[r2SCAN+rVV10] tetragonal Ga4Bi3As [I-42m]: mean atomic volume = 29.0 A^3/atom
[r2SCAN+rVV10] orthorhombic Sc3SbTe2 [Immm]: density = 5.61 g/cm3, energy above the lowest-energy combination of other phases = 43 meV/atom, cohesive energy = 4.65 eV/atom, total density of states (TDOS) at EF = 0.62 per eV per atom
[r2SCAN] η′-Cu6Sn5(21-1) surface: vacuum work function = 4.54 eV
[r2SCAN] monoclinic ordered In0.5GaAl0.5O3 [C2/c]: B0 = 182 GPa
[r2SCAN] cubic Li2AgSn [F-43m]: B0 = 52 GPa
[r2SCAN] GaSb: density = 5.52 g/cm3, energy above the lowest-energy combination of other phases = -235 meV/atom, cohesive energy = 2.93 eV/atom; vs lab value: density 5.6137 g/cm³ (single crystal, 298 K), cohesive energy 2.96 eV per atom (heats of formation)
[r2SCAN] B20 PtGa: shear modulus = 62 GPa, Young's modulus of elasticity = 168 GPa
[r2SCAN] SrMg4Ag [Pmma]: shear modulus = 20 GPa, Young's modulus of elasticity = 50 GPa
[r2SCAN] tetragonal ordered PbZr0.75Ti0.25O3(103) surface [I4mm]: surface formation energy = 0.96 J/m^2
[r2SCAN] rhombohedral U3Zr5N8 [R-3m] (remark: the magnetic order is undecided): maximum magnetic moment on an individual atom = 1.28 μB, saturation magnetization = 0.28 T, absolute value of the spin polarization at EF = 27 %, energy gain of the FM state over the most stable alternative spin configuration = 2 meV per magnetic atom
[r2SCANh] BiSc7Al24N32 [Cmm2]: net magnetization = 0.00 μB/atom
[r2SCAN+rVV10] tetragonal Ca4As2S(100) surface [I-42d]: surface formation energy = 0.81 J/m^2
[r2SCAN] orthorhombic NiTi6N4 [Cmcm]: elongation ratio of the Wulff shape = 1.22, Wulff shape flatness = 1.05, fraction of the Wulff shape covered by the predominant {hkl} family = 49.5 %, weighted surface energy of the Wulff shape = 2.05 J/m^2, formation energy E_f of 5 nm NPs = -1.380 eV/atom, equilibrium morphology sphericity = 0.87
[r2SCAN] tetragonal RhPb2 [I4/mcm]: net magnetization = 0.00 μB/atom
[r2SCAN] CuTaO3 [C2/m], (110) surface: IP = 5.03 eV
[r2SCAN] orthorhombic ScPdSn [Pnma]: net magnetization = 0.00 μB/atom
[r2SCAN] hexagonal Nb2Mn3Al [P63/mmc]: noncollinear (NCL) energy gain ΔE vs. the lowest collinear (CL) state = 0.0 meV per magnetic atom, energy gain of noncollinear order at fixed geometry = 0.0 meV per magnetic atom, noncoplanar stabilization energy relative to the most stable coplanar or collinear spin configuration = 0.0 meV per magnetic atom, stabilisation energy of the lowest-energy order found (collinear or non-collinear) with respect to the candidate's own magnetic order = 0.0 meV per magnetic atom, m_net per magnetic atom (spins free to rotate) = 0.00 μB, magnetization allowing for noncollinear spins = 0.00 T
[HSE06] orthorhombic Ag3SbS4 [Pmn21]: heat of formation = -0.20 eV/atom
[r2SCAN+rVV10] tetragonal Lu3Rh2Cd(110) surface [P4/mmm]: vacuum work function = 3.81 eV
[r2SCAN] orthorhombic Ni2PtB [Cmcm]: mean atomic volume = 10.4 A^3/atom
[LDA] Sc3MgC [Pm-3m] (remark: the magnetic order is undecided): net magnetization = 0.13 μB/atom
[r2SCAN] orthorhombic Ba4SbCl5 [Immm]: mean atomic volume = 38.3 A^3/atom
[r2SCANh] rhombohedral ordered MgSn0.9375Ge0.0625O3 [R3]: mean atomic volume = 11.1 A^3/atom
[r2SCAN+rVV10] orthorhombic Cs2K5Au3 [Cmc21]: mean atomic volume = 43.6 A^3/atom
[r2SCAN] orthorhombic Lu2W3O12, boron in an interstitial position (B_i): interstitial boron binding energy = -2.37 eV, volume change on inserting one B atom = 16.3 Å³, difference in total cell magnetic moment (with minus without one interstitial B atom) = 1 μB
[rev-vdW-DF2] beta-GeTe: mean atomic volume = 27.0 A^3/atom; vs lab value: volume 27.16 Å³/atom (diffraction)
[r2SCAN] hexagonal Ti2Ni3Zn [P63/mmc]: maximum magnetic moment on an individual atom = 0.67 μB, saturation magnetization = 0.30 T, absolute value of the spin polarization at EF = 33 %, energy gain of the FM state over the most stable alternative spin configuration = 20 meV per magnetic atom
[PBEsol] Sc8Ti9WB36 [R-3m]: heat of formation = -1.00 eV/atom
[HSE06] hexagonal Pb5(PO4)3F [P63/m]: theoretical direct gap Eg^dir = 5.23 eV
[PBEsol] tetragonal Zr8Ge7MoO32 [I-4]: net magnetization = 0.00 μB/atom
[r2SCAN] tetragonal Mn2Fe(103) surface [I4/mmm]: vacuum work function = 4.31 eV
[r2SCAN] orthorhombic Cs2AgVS4(001) surface [Fddd]: IP = 4.44 eV